Computed values

- ScBiO3 (Cc), +1.5% biaxial strain in the (100) plane: PBEsol volume per atom 13.8 A^3/atom; vs experiment: unstrained ScBiO3 (C2): volume = 13.73 Å³/atom (diffraction)
- α-nitrogen (N), P = 4.5 GPa: HSE06+D3 volume per atom 14.9 A^3/atom
- B-Ta2O5 (C2/c): SevenNet-l3i5+D3(BJ) (machine-learned potential) volume per atom 12.1 A^3/atom; vs experiment: Ta2O5 (Pmmm): volume = 12.73 Å³/atom (diffraction)
- PbSiO3 (Pm-3m), -1.5% biaxial strain in the (001) plane: PBEsol volume per atom 10.1 A^3/atom; vs experiment: unstrained PbSiO3 (P2/c): volume = 14.79 Å³/atom (diffraction)
- Br4 I2 Rb2 Ti1 (C2/m): CAM-B3LYP volume per atom 38.4 A^3/atom
- Ga1 Se2 Y3 (Immm), under biaxial strain of +2% in the (001) plane: r2SCAN volume per atom 25.3 A^3/atom
- As1 C2 P3 V4 (Pm): r2SCAN+D3(BJ) volume per atom 11.7 A^3/atom
- SnGe (Imm2): PBEsol volume per atom 28.5 A^3/atom
- Au2 Mg1 Mn1 N2 Ni4 (I4/mmm): HSE12s (remark: not the ground state; doubtful) volume per atom 12.4 A^3/atom
- Au1 Cu1 In1 Pd1 (P-1): HSE06 volume per atom 16.2 A^3/atom
- Cd1 Mg1 Se1 Te1 (R3m): r2SCAN volume per atom 30.8 A^3/atom
- Be1 S2 Zn1 (P-4m2), +1.5% [001] uniaxial strain: r2SCAN volume per atom 17.0 A^3/atom
- As2 Cd2 Ge2 P2 Pb1 Sn1 (P1), under biaxial strain of +1.6% in the (100) plane: PBEsol volume per atom 24.3 A^3/atom
- ScInAl2O6 (P-3m1): rMS-RPBEl volume per atom 10.9 A^3/atom
- Ru2Pt3Ag (P4/mmm): HSE06 volume per atom 14.8 A^3/atom
- N1 Sb1 Sr1 (P21/m): HSE06 volume per atom 23.9 A^3/atom
- F6 Mg2 Sr1 (P-31m): vdW-DF-cx volume per atom 13.9 A^3/atom
- Ga4 S4 Se1 Te1 (Imm2): PBEsol volume per atom 24.8 A^3/atom
- O8 Pt1 S1 Se1 (Cm): optB88-vdW volume per atom 13.7 A^3/atom
- Mg5AsP7 (Cm): PBEsol volume per atom 18.3 A^3/atom
- Ir1 K1 Te2 (P-3m1): HSE06 volume per atom 28.1 A^3/atom
- Ge1 P2 Zn1 (P-4m2), under biaxial strain of +3% in the (001) plane: r2SCAN volume per atom 20.5 A^3/atom; vs experiment: unstrained Ge1 P2 Zn1 (I-42d): volume = 20.05 Å³/atom (diffraction)
- Ti8CO (Fm-3m): HSE06 volume per atom 14.5 A^3/atom
- B7NAs6 (R3): LDA volume per atom 11.9 A^3/atom